| Formula | Space group | Case | experiment | Method | Remark | Calculated lowest direct bandgap [eV] |
|---|---|---|---|---|---|---|
| orthorhombic FeSi2 | Cmce, orthorhombic | - | smallest direct gap = 0.84 eV (β, 298 K, optical measurements) | r2SCAN+D3 | - | 1.06 |
| orthorhombic BaZnOS | Cmcm, orthorhombic | at the r2SCAN geometry | - | mBJ | - | 3.74 |
| scheelite-type BaMoO4 | - | - | optical gap = 4.5 eV (scheelite, powder, ball-milled 5 h at 500 rpm, crystallite size 24 nm, UV-Vis absorption) | vdW-DF2 | - | 3.81 |
| Rb5Li6B11O22 | C2 | - | - | HSE06 | - | 6.17 |
| alabandite (MnS) | - | at the r2SCAN geometry | - | PBE0 | - | 4.21 |
| strontium hexaferrite (SrFe12O19) | - | - | smallest direct gap = 1.7 eV | B3LYP | - | 3.10 |
| tetragonal TlInSe2 | - | - | smallest direct gap = 1.36 eV (TlSe type, single crystal, forbidden direct transition, extrapolated to zero pressure, optical absorption) | revPBE | - | 0.93 |
| chalcopyrite MnGeP2 | - | at the r2SCAN geometry | - | HISS | - | 2.69 |
| zinc-blende BeSe | - | at the r2SCAN geometry | smallest direct gap = 5.5 eV (zincblende, direct gap at zone centre) | HSE06 with spin-orbit coupling | - | 5.23 |
| LiYF4 | I41/a | on the r2SCAN structure | band gap = 10.0 eV (scheelite) | G0W0@r2SCAN | - | 12.53 |
| Ca12Al14O33 | I-4 | on the r2SCAN structure | Ca12Al14O33 (I-43d): band gap = 6.5 eV (undoped insulator, to cage conduction band) | TASK | - | 4.18 |
| SrIn2O4 | Pnma | on the r2SCAN structure | band gap = 3.6 eV (tunnel structure) | HSE06 with spin-orbit coupling | - | 3.52 |
| Na2CdGe2Se6 | Cc | - | - | HSE06 | - | 2.47 |
| hexagonal LaBr3 | - | - | band gap = 5.3 eV | r2SCANh | - | 4.56 |
| orthorhombic Ca10Ge16B6O51 | Pba2, orthorhombic | at the r2SCAN geometry | - | G0W0@r2SCAN, plus r2SCAN's shift by spin-orbit coupling | - | 6.20 |
| CsCl-type CsAu | Pm-3m | on the r2SCAN structure | - | HSE06 with spin-orbit coupling | - | 1.45 |
| Cu2ZnSnS4 | I-4 | on the r2SCAN structure | - | DD-r2SCANH with spin-orbit coupling | - | 1.18 |
| antifluorite Li2Te | Fm-3m | - | - | HSE06, corrected for spin-orbit coupling | - | 3.75 |
| Sn2P2S6 | Pc | on the r2SCAN structure | - | CAM-B3LYP | - | 5.59 |
| orthorhombic SrPbO3 | Pnma, orthorhombic | at the r2SCAN geometry | band gap = 1.76 eV (optical) | DD-r2SCANH with spin-orbit coupling | - | 1.78 |
| orthorhombic CuGeO3 | Pmma, orthorhombic | - | CuGeO3 (dehydrated dioptase type, R-3): band gap = 3.47 eV (powder, 300 K, UV-VIS reflectance) | BLYP | it relaxed far from the starting structure | 1.02 |
| Na2In2SiS6 | Cc | - | band gap = 3.27 eV (monoclinic) | HSE06+D3 | - | 3.50 |
| Ag2In2GeSe6 | Cc | - | optical gap = 1.55 eV (single crystal, 300 K, at fixed absorption level 300 cm-1, optical transmission) | HSE06+D3 | - | 1.36 |
| CdI2-type VCl2 | - | - | - | vdW-DF3-opt2 | - | 1.43 |